Simulation summary

We ran AMSET, without screening, in r2SCAN+U with spin-orbit coupling on pseudobrookite-type magnesium dititanate (temperature: 300, carriers: holes, doping: 19) and found that its mobility of holes at 300 K by AMSET is 23 cm²/(V s), its Seebeck coefficient with 10¹⁹ holes per cm³ at 300 K by AMSET is 439 μV/K and its peak power factor with holes at 300 K by AMSET is 16.8 μW/(cm K²).

We ran DFT (PBEsol) on Sc3TiN4 (#65) and found that its formation energy is -2.05 eV per atom.

When half-Heusler ZrIrSb is calculated with DFT (r2SCAN), the theoretical least direct gap is 2.05 eV. Measurements on it find a smallest direct gap of 1.9 eV (powder, diffuse reflectance).

We ran DFT (PBEsol) on Co2Ni4Cu (R-3m) and found that its density is 9.40 g/cm³, its energy above competing phases is 21 meV/atom and its states at Fermi level is 1.11 per eV per atom.

We ran ensemble Monte Carlo (on r2SCAN's valleys corrected by HSE06, with an input set by hand) on Li2SnN2 (P-3m1) (bands: hse06, direction: fastest, kelvin: 300, field: 300, length: 50, alpha: 0.1) (remark: with an input chosen by hand) and found that its mean velocity of electrons over their first 50 nm at 300 kV/cm is 2.95 10⁷ cm/s and its electron mobility along the field by Monte Carlo is 630 cm²/(V s).

When the (001) surface of Nb3SeS3 (P21/m) is calculated with r2SCAN+rVV10, the surface energy is 0.95 J/m².

We ran DFT (PBEsol) on CaZnAl3 (I4mm) and found that its phonon-limited resistivity at 300 K is 10.2 μΩ cm.

When pseudobrookite-type Ga2TiO5 is calculated with HSEsol, the theoretical least direct gap is 4.79 eV, the density is 5.13 g/cm³ and the energy above competing phases is 41 meV/atom.